Computed values

| Compound | Symmetry | System | Method | Remark | Result | expt. |
|---|---|---|---|---|---|---|
| intermetallic Ag₂LaCu | F4̄3m | - | vdW-DF2 | doubtful: it includes the strain energy of another functional's geometry | formation energy from the elements -0.16 eV atom⁻¹ | - |
| barium magnesium platinum silicide (BaMg₂PtSi) | I4mm | - | r2SCAN-L | - | formation energy from the elements -0.61 eV atom⁻¹ | - |
| AgCNS | Cm | - | DD-r2SCANH | - | calculated band gap E_g 4.70 eV | AgCNS (C2/c): band gap 3.4 eV (powder, nanostructure, diffuse reflectance) |
| intermetallic IrAgCu₃ | Cm | +3.6% (001) biaxial strain | r²SCAN | without LO-TO splitting | highest Γ-point phonon frequency 244 cm⁻¹ | - |
| CuAu-I Ga₀.₅Al₀.₅As | - | -2.25% (100) biaxial strain | HSE | - | calculated band gap E_g 1.66 eV | - |
| HgAg₂GeSSe₃ | Cm | - | HSE | - | calculated minimum vertical band gap 0.767 eV | - |
| Mg₃Cd₃S₅Te | P3m1 | - | GGA-PBEsol | - | K_0 54 GPa | - |
| rock-salt SrO | Fm3̄m | -0.8% (001) biaxial strain | rigid-ion Morse (force field) | - | elastic strain energy 1.345 meV atom⁻¹; average in-plane stress (tensile positive) -1.617 GPa | - |
| indium aluminum telluride (InAlTe₃) | R32 | - | GGA-PBEsol | - | average volume per atom 29.1 Å³/atom | - |
| L12 Rh₃V | - | uniaxially strained by +1.5% along [111] | HSE | - | average volume per atom 13.3 Å³/atom | unstrained Rh3V (Pm-3m): volume 13.66 Å³/atom (diffraction) |
| calcium palladium silicide (Ca₂Pd₃Si) | R3̄m | - | SevenNet-0 (machine-learned potential) | - | stiffness matrix element C44 22.44 GPa; Hill-averaged Poisson ratio 0.364; polycrystalline P-wave velocity 4.555 km/s; transverse acoustic velocity v_T in polycrystalline form 2.104 km/s; elastic Debye temperature θ_D 266.4 K | - |
| MgPd5Te | P4/mmm | - | r²SCAN | - | lattice parameter a 4.028 Å; c-axis lattice parameter 7.321 Å; density 9.562 g/cm3; mean NN distance 2.697 Å | - |
| chalcopyrite AlCuS₂ | I4̄2d | uniaxially strained by +2% along [001] | HSE | - | calculated band gap E_g 3.16 eV | unstrained AlCuS2 (chalcopyrite, I-42d): band gap 3.49 eV |
| TaTi2Co9 | P-3m1 | - | r²SCAN | - | average volume per atom 11.3 Å³/atom | - |
| titanium ruthenium cobalt phosphide (TiRuCoP₂) | I4̄m2 | - | MS1 | - | formation energy from the elements -0.63 eV atom⁻¹ | - |
| barium lanthanum iron oxide (BaLaFeO₄) | I4mm | - | GGA-PBEsol | doubtful | average volume per atom 13.9 Å³/atom | - |